Computed values

NaCr2O4 (space group P21/m) | r2SCAN+rVV10 | volume 11.4 Å³ per atom
NaMn2P2 (space group P-3m1) | r2SCAN | volume 19.2 Å³ per atom
NbNiB2 (space group Pnma) | r2SCAN | volume 9.6 Å³ per atom
PbLuCuS3 (space group Cmcm) | r2SCAN+rVV10 | volume 20.6 Å³ per atom
NiFeScO4 (space group Imma) | PBE | volume 11.1 Å³ per atom
LuSBr (space group P21/c) | r2SCAN | volume 24.7 Å³ per atom
OsInGa2 (space group P21/c) | r2SCAN | volume 19.4 Å³ per atom
Hf2Nb3Ir3 (space group P63/mcm) | r2SCAN | volume 17.8 Å³ per atom
KLiMg2H6 (space group P312) | HSE06 | volume 14.6 Å³ per atom
Li3Cr2O5 (space group C2/m) | r2SCAN+U | volume 8.4 Å³ per atom
CaCo2B2 (space group Fddd) | PBE | volume 12.2 Å³ per atom
V5Ge3B (space group P63/mcm) | PBE | volume 12.8 Å³ per atom
KTcCl6 (space group I-4) | r2SCAN+rVV10 | volume 26.9 Å³ per atom
Pb6Mg2Ge11O30 (space group P3) | r2SCAN+rVV10 | volume 12.8 Å³ per atom
K2Mn7S8 (space group C2) | r2SCAN | volume 25.7 Å³ per atom
Rb2KCoF6 (space group Immm) | r2SCAN+U | volume 17.2 Å³ per atom
Na5TlO4 (space group Pmmn) | r2SCAN | volume 15.7 Å³ per atom
ZnWO4 (space group F-43m) | PBE | volume 26.5 Å³ per atom [lab value: ZnWO4 (P2/c): volume = 11.07 Å³/atom (293 K, diffraction)]
La2Te3 (space group R-3m) | PBE | volume 42.6 Å³ per atom
Li2Co3I8 (space group R-3m) | r2SCAN+U | volume 32.1 Å³ per atom
NiMn2VO6 (space group R-3) | r2SCAN+rVV10 | volume 9.7 Å³ per atom
Na2(N3)(OCN) (space group R3m) | r2SCAN | volume 14.1 Å³ per atom
Li4ReO5 (space group I4/m) | r2SCAN | volume 8.6 Å³ per atom
BaAu2S2 (space group I4/mmm) | HSEsol | volume 21.6 Å³ per atom [lab value: BaAu2S2 (I41/amd): volume = 26.10 Å³/atom (293 K, diffraction)]
TlRe3Se5 (space group P-1) | r2SCAN+rVV10 | volume 23.1 Å³ per atom
CsAu (space group F-43m) | r2SCAN | volume 67.2 Å³ per atom [lab value: CsAu (Pm-3m): volume = 38.60 Å³/atom (293 K, diffraction)]
CsCoFeO4 (space group P312) | r2SCAN+U | volume 18.3 Å³ per atom
Na5EuO4 (space group P-42m) | r2SCAN | volume 15.6 Å³ per atom
TlCoCl3 (space group Pnma) | r2SCAN+U+rVV10 | volume 23.0 Å³ per atom
Ni4BP (space group P-6) | r2SCAN | volume 9.6 Å³ per atom
NaAsTeO6 (space group P312) | r2SCAN+rVV10 | volume 12.1 Å³ per atom
GdVO4 (space group I41/amd) | r2SCAN+U | volume 13.8 Å³ per atom [lab value: volume = 13.86 Å³/atom (293 K, diffraction)]